Calculated properties

Crystal; Space group; Theory; Volume [Å³/atom]; observed
TbY3Al8; R3m; r²SCAN; 20.2; -
barium hexafluoroplumbate; R-3m, no. 166; r²SCAN; 15.9; volume 15.08 Å³/atom (diffraction)